Simulation summary

With r2SCANh, we obtain for 1T-PdTe₂ a lattice parameter a of 4.055 angstrom and a unit-cell edge length c of 5.257 angstrom. Experiment gives PdTe2 (P-3m1) a = 4.037, c = 5.126 Å (Cd(OH)2 type, 293 K, X-ray powder diffraction). With DFT-PBE, we obtain for tolbachite (CuCl₂) a computed bandgap energy of 0.68 eV. Calculations on CeCo3B2 [P6/mmm] with B3LYP yield a net magnetization of 0.05 Bohr magnetons per atom. With HSEsol, we obtain for monoclinic K₂Mo₃O₁₀ [C2/c] (remark: of the electrons alone, at long wavelengths) an optical refractive index of 1.73 and an optical anisotropy Δn of 0.0773. With MS2, we obtain for rock-salt SrSe [Fm-3m] a computed bandgap energy of 2.63 eV. Experiment gives it a band gap of 3.81 eV (NaCl structure, 2 K, indirect, X-Gamma). With r2SCAN0, we obtain for B1 AgBr a high-frequency relative permittivity of 4.49. When it is measured, the electronic permittivity is 4.6. With diffusion Monte Carlo, we obtain for monoclinic K₂WO₄ [C2/m] (on the r2SCAN structure) a cohesion energy of 5.25 eV/atom. Calculations on tetragonal Sm₂Ti₂O₅S₂ [I4/mmm] (on the r2SCAN structure) with r2SCANh (remark: 4f levels left out) yield a computed min. direct gap of 1.84 eV. In the lab, Sm2Ti2O5S2 (I4/mmm) shows a band gap of 2.0 eV (approximate value). With r2SCANh, we obtain for D022 NbAl₃ a cell volume per atom of 15.7 Å3/atom. Calculations on δ-CsPbI₃ (on the r2SCAN+rVV10 structure) with HSE06 with spin-orbit coupling yield a computed min. direct gap of 2.53 eV. With hybrid DFT (HSE06), we obtain for Be3Al2Si6O18 [P6/mcc] a bulk modulus K of 186 GPa. In experiments on it, the bulk modulus is 181.09 GPa (beryl, single crystal, 298 K, adiabatic, sample of density 2.698 g/cm3, Hill average from single-crystal elastic constants, ultrasonic pulse). Calculations on tetragonal TmPO₄ [I4₁/amd] with revPBE yield an elastic constant C33 of 351 GPa, an elastic constant C44 of 72.6 GPa and an elastic constant C66 of 22.3 GPa. Experimentally, TmPO4 (I41/amd) has a C44 of 67 GPa (zircon, earlier measurement) and a C66 of 16 GPa (zircon, earlier measurement). With DFT (LDA), we obtain for GdVO4 [I41/amd] a Gd spin magnetic moment ms of 6.79 Bohr magnetons. Calculations on altaite (PbTe) with AM05 yield a lattice parameter a of 6.467 angstrom. Measurements on PbTe (Fm-3m) find a = 6.462 Å (cubic, 299 K). Calculations on half-Heusler DyNiSb with MS2 yield a cell volume per atom of 20.4 Å3/atom. Measurements on it find a volume of 20.92 Å³/atom (diffraction). With PBE0, we obtain for LiSrAlF6 [P-31c] a computed min. direct gap of 10.50 eV. As measured, LiSrAlF6 (P-31c) has an optical gap of 10.4 eV (optical absorption edge). With r2SCAN+D3, we obtain for rock salt MgS [Fm3̄m] an effective isotropic shear modulus μ of 60.7 GPa, a polycrystalline Young's modulus E of 146 GPa, an effective isotropic Poisson ratio of 0.206, an elastic constant C11 of 162 GPa, an elastic constant C12 of 43.2 GPa and an elastic constant C13 of 43.2 GPa. With rVV10, we obtain for monoclinic Tl₂CeP₂S₇ [P2₁/c] a net magnetization of 0.08 Bohr magnetons per atom. Calculations on NaCl-type CsF (on the r2SCAN structure) with r2SCANh yield a computed bandgap energy of 7.04 eV. Experiment gives it a band gap of 10.0 eV. Calculations on AgAsSe2 [R-3m] with hybrid DFT (HSE06) yield a computed bandgap energy of 0.39 eV. When AgAsSe2 (rocksalt (B1), Fm-3m) is measured, the band gap is 0.9 eV. Calculations on NaV2O5 [Pmmn] with r2SCAN+D3 yield a cell volume per atom of 11.8 Å3/atom. Measurements on it find a volume of 12.12 Å³/atom (diffraction). Calculations on monoclinic K₂CuGa₃Se₆ [C2/c] with PBE0 yield a cell volume per atom of 26.7 Å3/atom. When it is measured, the volume is 26.18 Å³/atom (293 K, diffraction). Calculations on MgCu2-type CeAl₂ with optB86b-vdW yield a net magnetization of 0.31 Bohr magnetons per atom. Calculations on Fe2MnGa [Fm-3m] with MS2 yield a computed bandgap energy of 0.00 eV.